Ba<sub>2</sub>CrO<sub>6</sub>V (P6<sub>3</sub>/mmc); r2SCAN+U; formation energy: -2.8 eV/atom
Ca<sub>2</sub>OSb<sub>2</sub>Sr<sub>2</sub> (I4/mmm), temperature: 300; GGA-PBEsol; largest principal value of the PBEsol BTE lattice thermal conductivity tensor at 300 K: 4.49 W/(m K); average lattice thermal conductivity of the isotopically pure crystal at 300 K (BTE, PBEsol): 3.54 W/(m K); PBEsol-BTE ratio of four-phonon to total scattering for heat-transporting modes at T = 300 K: 18.6 %; mean free path at which the normalised cumulative κ<sub>ph</sub> reaches 0.5 at 300 K in PBEsol BTE calculations: 22.1 nm; κ<sub>lat</sub> (a axis, 300 K, PBEsol BTE): 4.49 W/(m K); lattice thermal conductivity along the b axis at 300 K from the Boltzmann transport equation with PBEsol: 4.49 W/(m K)
NSc<sub>3</sub>Zn (Pm-3m); r2SCAN, with independent particles; optical constant k of the film at 193 nm: 1.83; index of refraction of the film at 193 nm: 1.16; thickness for OD 3 at 193 nm: 61 nm
Cu<sub>2</sub>F<sub>9</sub>Fe (P-3m1); r2SCAN+U; magnetic moment per atom: 0.0 Bohr magnetons per atom
MgAl2Te4 (I-4), (100) surface; r²SCAN; surface energy σ: 0.5 J/m²
CaHf<sub>3</sub>N<sub>4</sub> (Pm-3m); r²SCAN; bulk modulus: 242 GPa
BaBi<sub>2</sub>Pb<sub>2</sub> (I4/mmm); r2SCAN+rVV10; formation energy: -0.4 eV/atom
AsGePZn (I2<sub>1</sub>2<sub>1</sub>2<sub>1</sub>); HSEsol; magnetic moment per atom: 0.0 Bohr magnetons per atom
double perovskite IrLa<sub>2</sub>LiO<sub>6</sub>; r²SCAN; calculated bandgap: 0.4 eV
GaPd<sub>8</sub>Sn<sub>2</sub> (P4/mmm), (101) surface plane; r²SCAN; work function: 4.5 eV
MgNiBr4 (R-3m); HSE06 with spin-orbit coupling where it matters, over all directions (remark: without spin-orbit coupling); electron effective mass: 2.29 m0
PmSe (Fm-3m); r2SCAN+rVV10; formation energy: -2.1 eV/atom
SbSc<sub>2</sub>Se (Pmmn), (001) surface plane; r²SCAN; surface energy σ: 0.8 J/m²
KSbSn (P6<sub>3</sub>mc); HSE; atomic volume: 37 Å^3/atom; vs measured: volume = 35.89 Å³/atom (diffraction)
CrGeO<sub>5</sub>Tb (Pbam); r2SCAN+U; modulus of rigidity: 95 GPa; modulus of elasticity: 244 GPa
LaCrSbO6 (Cc), temperature: 300; HSE; fraction of the scattering of heat-carrying phonons arising from four-phonon (4ph) processes in an HSE06 Boltzmann transport calculation at 300 K: 4.6 %; phonon mean-free-path at a normalised accumulated thermal conductivity of 0.5 at 300 K (Peierls–Boltzmann equation, HSE06): 23.7 nm
Ga<sub>5</sub>Mn<sub>2</sub> (P4/mbm), (310) surface plane; r²SCAN; work function: 4.4 eV
Zr2N2S (P63/mmc), (10-10) surface; r2SCAN+rVV10; surface energy σ: 1.5 J/m²
GeSr<sub>4</sub>Zn<sub>3</sub> (Pmm2); r²SCAN; modulus of rigidity: 16 GPa; modulus of elasticity: 41 GPa
Pt<sub>7</sub>Sn<sub>2</sub>Tm (I4/mmm); r²SCAN; calculated density: 16.08 g/cm^3; E<sub>compound</sub> − E<sub>competing</sub> phases: 48 meV per atom; electronic DOS g(E<sub>F</sub>): 0.41 per eV per atom
TaZn2 (P63/mmc), (10-10) surface; r²SCAN; surface energy σ: 2.1 J/m²
Ag<sub>3</sub>Al<sub>4</sub> (R-3m); LDA; bulk modulus: 109 GPa
CrMn<sub>2</sub>O<sub>6</sub>Sb (R3), temperature: 300; Boltzmann equation in r2SCAN; mode-averaged phonon linewidth normalized by frequency at 300 K with the r2SCAN meta-GGA: 1.7 %; proportion of κ<sub>L</sub> due to wave-like phonon tunnelling at 300 K (Boltzmann equation, r2SCAN): 2.92 %
CoS<sub>6</sub>Ti<sub>3</sub> (R-3), (0001) surface plane; r²SCAN; work function: 4.5 eV
B<sub>3</sub>N<sub>6</sub>NaSr<sub>4</sub> (Im-3m); Boltzmann equation in r2SCAN; proportion of κ<sub>L</sub> due to wave-like phonon tunnelling at 300 K (Boltzmann equation, r2SCAN): 7.81 %; lattice thermal conductivity anisotropy ratio κ<sub>max</sub>/κ<sub>min</sub> at 300 K (BTE, r2SCAN): 1.00; smallest principal value of the lattice thermal conductivity tensor at 300 K from the Boltzmann transport equation with r²SCAN: 3.87 W/(m K); mode-averaged phonon linewidth normalized by frequency at 300 K with the r2SCAN meta-GGA: 3.5 %; average lattice thermal conductivity at 300 K (r2SCAN): 3.87 W/(m K)
MgN<sub>2</sub>Zr (I4<sub>1</sub>/amd); PBEsol, with HSE06's band energies; momentum scattering time of holes: 60 fs; c-axis hole mobility (tetragonal, trigonal or hexagonal crystal): 120 cm²/Vs; hole mobility along the highest-mobility axis (full matrix elements): 160 cm²/Vs; magnitude of the Seebeck coefficient at a hole concentration of 10¹⁸ cm⁻³ in that model: 460 μV K⁻¹; m*<sub>DOS</sub>,h (HSE06 bands): 0.99 m0; basal-plane electron mobility (tetragonal, trigonal or hexagonal crystal): 700 cm²/Vs
C<sub>2</sub>Hf<sub>2</sub>Zr (R-3m); the Boltzmann equation for a metal (on r2SCAN's electron-phonon coupling, with PBEsol's spin-orbit correction); electron λ<sub>mfp</sub> (300 K, r2SCAN, any SOC correction applied): 7.3 nm; r2SCAN electron-phonon resistivity at 300 K, SOC-corrected where applicable: 27.62 μΩ-cm; r2SCAN square-wire resistivity ρ (w = 8 nm, T = 300 K, any SOC correction included): 41.7 μΩ-cm; r2SCAN Drude scattering time τ of electrons at 300 K, including any SOC correction: 14.1 fs; resistivity anisotropy ρ<sub>max</sub>/ρ<sub>min</sub> (r2SCAN, with any spin-orbit correction): 1.47; lowest principal value of ρ<sub>e</sub>-ph at 300 K from r2SCAN with any correction for spin-orbit interaction: 24.69 μΩ-cm
GeSe<sub>4</sub>Zn<sub>2</sub> (I-42m), temperature: 300, mass of: Zn, mass: 112.4; Boltzmann equation in r2SCAN, with Zn's mass set to 112.4; r2SCAN Boltzmann-transport lattice thermal conductivity κ<sub>lat</sub> at 300 K, averaged over x, y and z, with the mass of one element artificially changed: 5.97 W/(m K); r2SCAN Boltzmann-transport lattice thermal conductivity κ<sub>l</sub> along the best-conducting direction at 300 K after mass substitution on one element: 7.53 W/(m K); smallest principal component of the lattice thermal conductivity tensor at 300 K from the Boltzmann transport equation with r²SCAN and a modified mass for one element: 5.19 W/(m K); ratio of maximum to minimum directional lattice thermal conductivity at 300 K from the Boltzmann transport equation with r2SCAN and an altered atomic mass for one element: 1.45; κ<sub>lat</sub> (avg., isotopically pure, 300 K, r2SCAN-BTE, mass of one element modified): 6.17 W/(m K); mean phonon Γ/ω at 300 K (r2SCAN BTE, atomic mass of one species altered): 1.20 %
TiVGaC (P-3m1); r²SCAN; r2SCAN square-wire resistivity ρ (w = 8 nm, T = 300 K, any SOC correction included): 55.7 μΩ-cm; r2SCAN Drude scattering time τ of electrons at 300 K, including any SOC correction: 22.0 fs; phonon contribution to the electrical resistivity at 77 K (Ziman formula): 3.20 μΩ-cm; plasma frequency (r2SCAN, with any SOC correction): 2.64 eV; (1/ρ)(dρ/dT) of the phonon-limited resistivity at 300 K in r2SCAN with any SOC correction: 0.418 % per K; resistivity anisotropy ρ<sub>max</sub>/ρ<sub>min</sub> (r2SCAN, with any spin-orbit correction): 1.19
B<sub>4</sub>WY (Pbam), element: B; r²SCAN; average B 1s screening shift: 0.03 eV
C<sub>3</sub>Ti<sub>2</sub>V (Immm); r²SCAN; room-temperature resistivity: 27 μΩ-cm
monoclinic ZrO2 (P21/c); r²SCAN; BTE-calculated LTC along the a axis at 300 K using r2SCAN: 9.92 W/(m K); phonon thermal conductivity along b at 300 K from r²SCAN Boltzmann transport calculations: 11.61 W/(m K); lattice thermal conductivity along [001] at 300 K obtained by solving the BTE with r2SCAN force constants: 9.03 W/(m K); phonon mean free path at 50% cumulative lattice thermal conductivity at 300 K (BTE, r2SCAN): 24.9 nm; isotopically pure average lattice thermal conductivity at 300 K (r2SCAN, BTE): 10.38 W/(m K); four-phonon contribution to the total scattering rate of heat-carrying phonons at 300 K (BTE, r2SCAN): 4.4 %; vs measured: thermal conductivity = 7.1 W/(m K) (monoclinic, ceramic, 298 K), thermal conductivity = 7.1 W/(m K) (monoclinic, ceramic, 298 K, undoped)